DFT results

Calculations on monoclinic BiVO₅ in C2/c with HSE06 yield a cell volume per atom of 16 A^3/atom.

Calculations on rhombohedral HgCd₄STe₄ in R3m with Hartree-Fock yield a cell volume per atom of 36 A^3/atom.

With HSE06, we obtain for orthorhombic SiGe in Amm2 a cell volume per atom of 21 A^3/atom.

With r2SCAN, we obtain for orthorhombic MoW₂VSi₈ in Cmmm a cell volume per atom of 13 A^3/atom.

With r2SCAN+SOC, we obtain for MnP-type PdSi in Pnma (-3% biaxial strain in the (001) plane) a cell volume per atom of 14 A^3/atom. In the lab, unstrained PdSi (Pnma) shows a volume of 14.65 Å³/atom (diffraction).

Calculations on rhombohedral Ru₃Ti₂P₂ in R3m with HSE06 yield a cell volume per atom of 14 A^3/atom.

With r2SCAN, we obtain for monoclinic HgCdSe₂ in Cm a cell volume per atom of 29 A^3/atom.

Calculations on trigonal Ga₃PtSc₂ in P3m1 with PET-MAD-S 1.6 (machine-learned potential) yield a cell volume per atom of 18 A^3/atom.

With vdW-DF3-opt2, we obtain for rhombohedral cesium hexafluoroiodate(V) (CsIF₆) in R3̄ ((101̄0) in-plane biaxial strain of -2%) a cell volume per atom of 18 A^3/atom.

Calculations on MoAgZn2 in P4/mmm with r2SCAN yield a cell volume per atom of 15 A^3/atom.

With HSE06, we obtain for orthorhombic Mg₂Ca₂AsSe₂Cl in Imm2 a cell volume per atom of 24 A^3/atom.

With optB88-vdW, we obtain for monoclinic SnBaS₂ in Pm a cell volume per atom of 29 A^3/atom. As measured, SnBaS2 (P21/c) has a volume of 28.57 Å³/atom (diffraction).

With HSE06, we obtain for cubic Cu₃LaB in Pm3̄m a cell volume per atom of 15 A^3/atom.

With HSE06, we obtain for cubic GaRh₂Ge in Fm3̄m a cell volume per atom of 14 A^3/atom.

With PET-OMAD-S (machine-learned potential), we obtain for Zr2NbIr in Ama2 a cell volume per atom of 18 A^3/atom.

With PBEsol, we obtain for Ti6RuAlC4 in P-6m2 a cell volume per atom of 12 A^3/atom.

With TM, we obtain for orthorhombic TaGeSi in F222 a cell volume per atom of 15 A^3/atom.

With PET-MAD-S 1.6 (machine-learned potential), we obtain for HfTeCl2 in R3m a cell volume per atom of 23 A^3/atom.

Calculations on cubic VGe in P2₁3 with TM yield a cell volume per atom of 14 A^3/atom.

Calculations on Cd3MnSe4 in R3m with HSE06 (remark: not the ground state) yield a cell volume per atom of 28 A^3/atom.

Calculations on hexagonal PdSrSb in P6̄m2 with HSE06 yield a cell volume per atom of 28 A^3/atom.

With PBEsol, we obtain for orthorhombic NbTaK₂O₆ in Imm2 a cell volume per atom of 13 A^3/atom.

Calculations on Mo2RhCo in Pmmm with PET-OMat-S (machine-learned potential) yield a cell volume per atom of 14 A^3/atom.

With BLYP, we obtain for monoclinic Sn₃CdPb₂Se₆ in C2/m a cell volume per atom of 31 A^3/atom.